| compound | symmetry | system | method | remark | result | experiment |
|---|---|---|---|---|---|---|
| monoclinic ordered Hf0.25Ti0.75Si | P2_1/m | under uniaxial strain of -2.25% in the [100] direction | WC | - | N(E) within ~0.4 eV of E_F 0.390 states/eV per atom | - |
| Ba2ZrGeO6 | Amm2 | - | DFT (LDA) | - | effective mass of electrons 0.35 m₀ | - |
| ScGa2AlN4 | P3m1 | - | WC | - | average volume per atom 12.1 Å³ per atom | - |
| cubic MgGa2N2F2 | F-43m | - | SevenNet-0 (machine-learned potential) | without LO-TO splitting | maximum zone-center phonon frequency (no LO-TO splitting) 590 cm⁻¹ | - |
| monoclinic In2GeSiO7 | Cm | (001) biaxial strain, ε = -1.5% | PET-MAD-S 1.6+D3(BJ) (machine-learned potential) | - | strain energy 2.880 meV atom⁻¹; mean in-plane stress (negative in compression) -2.430 GPa | - |
| KScBr4 | Cmmm | +1.5% shear strain between [001] and [100] | DFT-PBE | - | harmonic mean of the directional hole effective masses 2.691 m₀; strain energy 0.406 meV atom⁻¹; shear stress 0.235 GPa | - |
| M'-LuTaO4 | - | - | HSE06@PBE | - | theoretical band-gap energy 6.01 eV | - |
| orthorhombic YAl3Sb4 (yttrium aluminum antimonide) | Pmm2 | - | DFT (LDA) | - | average volume per atom 28.7 Å³ per atom | - |
| Au | I4/mmm | - | DFT-r2SCAN | - | bulk modulus 154 GPa | Au (Fm-3m): bulk modulus 166 GPa (298 K) |
| tetragonal BaNi2AsSb | I4mm | under uniaxial strain of +1.5% in the [001] direction | DFT-PBEsol | - | N(E) within ~0.2 eV of E_F 0.712 states/eV per atom; strain energy 0.382 meV atom⁻¹; uniaxial stress (tension positive) 0.341 GPa | - |
| delafossite CuInO2 | R-3m | - | DFT-PBEsol | - | elastic stiffness c33 336.5 GPa; elastic stiffness c44 17.67 GPa | - |
| orthorhombic SrCo2O3 (strontium cobalt oxide) | Cmmm | (010) biaxial strain, ε = +1.6% | DFT-PBE | - | unit-cell edge length a 3.896 Å; b lattice parameter 11.29 Å; lattice constant c 3.743 Å; ρ 5.114 g/cc; average nearest-neighbor distance 1.992 Å; shortest Co–neighbor distance in the first coordination shell 1.836 Å | - |
| monoclinic Sn3GeSi2N8 | Pm | (010) biaxial strain, ε = +0.8% | SevenNet-0 (machine-learned potential) | - | average volume per atom 14.3 Å³ per atom | - |
| hexagonal Ti3Sn | - | - | PET-OMAD-S (machine-learned potential) | - | average volume per atom 17.3 Å³ per atom | - |
| cubic intermetallic CuIn | Pm-3m | - | DFT-r2SCAN | - | N(E) within ~0.2 eV of E_F 0.382 states/eV per atom; mean Fermi velocity ⟨v_F⟩ 10.88 10⁵ m/s; E − E(Imma) 43.90 meV atom⁻¹ | - |
| YbMg2Sb2 | P-3m1 | -0.75% biaxial strain in the (0001) plane | DFT-PBEsol | 4f levels left out | strain energy 0.999 meV atom⁻¹; mean in-plane stress (negative in compression) -0.781 GPa | - |
| tetragonal BaTiO3 | P4mm | under uniaxial strain of -1.2% in the [110] direction | DFT-PBEsol | without LO-TO splitting | maximum zone-center phonon frequency (no LO-TO splitting) 533 cm⁻¹ | unstrained BaTiO3 (P4mm): highest zone-centre phonon 515 cm⁻¹ (single crystal, Raman) |
| tetragonal CuFe7C2 (copper iron carbide) | P4/mmm | - | DFT (LDA) | doubtful | DOS at the Fermi level 0.540 states/eV per atom | - |
| MnSiN2 | Pna21 | +1.2% biaxial strain in the (001) plane | DFT-PBEsol | - | distance from Mn to its farthest first-shell neighbor 2.090 Å; (001) out-of-plane strain -0.923 % | - |
| Ga2AlAs3 | Imm2 | -1% biaxial strain in the (001) plane | DFT-PBEsol | - | average volume per atom 22.5 Å³ per atom | - |
| tetragonal LuNi2Si2 (lutetium nickel silicide) | I4/mmm | (001) biaxial strain, ε = -2% | PET-MAD-S 1.6 (machine-learned potential) | - | average volume per atom 13.9 Å³ per atom | - |
| orthorhombic CSiO4 | Imm2 | under 7.5 GPa pressure | DFT-PBE | - | average volume per atom 11.7 Å³ per atom | - |
| Mg4Nd6Co12Pd | Im-3m | - | DFT-PBE | - | unit-cell edge length a 9.352 Å | - |
| WS2 (tungsten sulfide) | - | two-dimensional structure, +1% in-plane biaxial strain | GFN1-xTB (tight binding) | - | strain energy 2.539 meV atom⁻¹; average in-plane stress (tensile positive) 1.340 N/m | - |